Simulation summary

Pb5Sn2S4Se3 [Imm2]
functional: GGA-PBEsol
ΔEf: -0.52 eV/atom

PtNiGeSi [P21], (100) surface, 4.9 Å film
functional: AM05
work function Φ: 4.65 eV

SnGe(11-20) surface [R-3m, no. 166], 8.6 Å film, hydrogen-capped
functional: PET-OMat-S (machine-learned potential)
surface formation energy with respect to the bulk and H2 molecules: 0.210 J/m²

Ta6CN2 [P312, no. 149]
functional: r2SCAN meta-GGA
atomic volume: 13.5 Å³ per atom

theta-Al2Cu [I4/mcm, no. 140], Li_Cu, 1 in 8
functional: SCAN
D(E) averaged from about 0.4 eV below to about 0.4 eV above EF: 0.332 states/eV per atom

NiGaS2Br2 [Pmm2, no. 25], 2D sheet, 1 layer
functional: DFT-LDA
calculated bandgap: 0.00 eV

NbWTe4 [P-6m2, no. 187]
functional: rev-vdW-DF2
D(E) averaged from about 0.4 eV below to about 0.4 eV above EF: 0.473 states/eV per atom

ZrTiO4(001) surface [P2_1, no. 4], 10.1 Å film
functional: MACE-MPA-0 (machine-learned potential)
E_surf: 2.10 J/m²

thortveitite-type Mg2As2O7
functional: GGA-PBE
atomic volume: 12.4 Å³ per atom
experimental value: volume = 11.77 Å³/atom (diffraction)

Sn3Ge3P8 [P-6, no. 174]
functional: GGA-PBEsol
remark: doubtful
ΔEf: 0.13 eV/atom

zinc blende ZnS, V_Zn^×, 32-atom cell
functional: DFT-LDA
average outward displacement of the defect's nearest neighbors: -0.107 Å
maximum host-atom displacement: 0.107 Å

CoNiGeSi [Pmn21], (010) surface, 10.7 Å film
functional: PET-OMat-S (machine-learned potential)
E_surf: 1.85 J/m²

InAlO3 [R3m, no. 160]
functional: GGA-PBEsol
remark: without LO-TO splitting
top zone-centre optical mode: 648 cm⁻¹

Hf5ZrN6O3 [Cm, no. 8]
functional: MACE-MPA-0+D3(BJ) (machine-learned potential)
B0: 192 GPa

InAl4 [I4/mmm, no. 139], B_i^×, 25-atom cell
functional: GGA-PBE
remark: doubtful: the k-mesh, or the interpolation on it, may be too coarse
D(E) averaged from about 0.4 eV below to about 0.4 eV above EF: 0.421 states/eV per atom

Mn2FeGe(100) surface [Ama2, no. 40], 4.2 Å film
functional: DFT-LDA
D(E) averaged from about 0.2 eV below to about 0.2 eV above EF: 0.974 states/eV per atom
spin polarization near the Fermi level: -53.67 %
highest spin magnetic moment among all atomic sites: 3.546 Bohr magnetons